Calculated properties

Crystal, Symmetry, System, Theory, Cell volume per atom [Å³ per atom], experimental value
trigonal B3N2P, No. 156, -, GFN1-xTB (tight binding), 7.8, -
cubic perovskite PbSnO3, No. 221, -, SCAN, 13.5, PbSnO3 (Fd-3m): volume = 15.39 Å³/atom (diffraction)
monoclinic ordered ZnS0.75Te0.25, No. 8, at 8 GPa, Stillinger-Weber (force field), 20.4, -
rhombohedral SrAl2TiO6 (strontium aluminum titanium oxide), No. 155, -, DFT (r2SCAN), 10.1, -
cubic Mn-Al compound Mn3Al, No. 223, -, CHGNet 0.3.0 (machine-learned potential), 11.8, -
trigonal MoReS2Te2, No. 156, -, PBE+D3(BJ), 20.0, -
tetragonal NaMnAs (sodium manganese arsenide), No. 129, -, DFT-PBEsol, 19.0, volume = 20.87 Å³/atom (diffraction)
cubic Ti-Mo-Hf compound TiMoHf2, No. 225, -, PET-OMat-S (machine-learned potential), 19.0, -
TiTaNb2N4, P4/mmm, at 4.5 GPa, DFT-PBE, 10.4, -
orthorhombic Hf2SiN4, No. 74, -, DFT-PBEsol, 11.4, -
orthorhombic NaPF4, No. 63, -, DFT (r2SCAN), 15.1, -
cubic Ti3AlN (titanium aluminum nitride), No. 221, at 3 GPa, DFT (LDA), 13.1, -
HgZnTe2, P-4m2, -1.5% uniaxial strain along [110], PBE+D4, 31.8, -
CuAu-ordered GaP0.5As0.5, No. 115, -1% biaxial strain in the (001) plane, DFT-PBE, 22.3, -
hexagonal WP (tungsten phosphide), No. 187, -, DFT-PBEsol, 14.3, WP (Pnma): volume = 14.39 Å³/atom (diffraction)
rhombohedral PbTiO3 (lead titanium oxide), No. 160, -, DFT-PBE, 13.0, "PbTiO3 (P4mm): volume = 12.68 Å³/atom (298 K, diffraction)"
rock salt SiC, -, +2% biaxial strain in the (001) plane, non-SCC DFTB (tight binding), 11.8, "unstrained SiC (24-layer polytype, R3m): volume = 10.37 Å³/atom (diffraction)"
tetragonal Mn2TlS2 (manganese thallium sulfide), No. 139, -, rev-vdW-DF2, 17.7, -
rhombohedral ordered CdS0.5Se0.5, No. 166, -, MACE-MPA-0 (machine-learned potential), 22.3, -
rhombohedral Ag2Li3Cl4Br, No. 160, -, MACE-MPA-0 (machine-learned potential), 24.9, -
orthorhombic Hf2ZrGeO8, No. 25, -, DFT-PBE, 11.2, -
NaRb3H4, Pmmm, -0.5% uniaxial strain along [010], CHGNet 0.3.0 (machine-learned potential), 23.4, -
tetragonal IrCoNiSi6 (iridium cobalt nickel silicide), No. 107, +3% biaxial strain in the (001) plane, DFT-PBE, 14.3, -
trigonal Ba2SrSn3O9 (barium strontium tin oxide), No. 164, -, rigid-ion Morse (force field), 13.9, -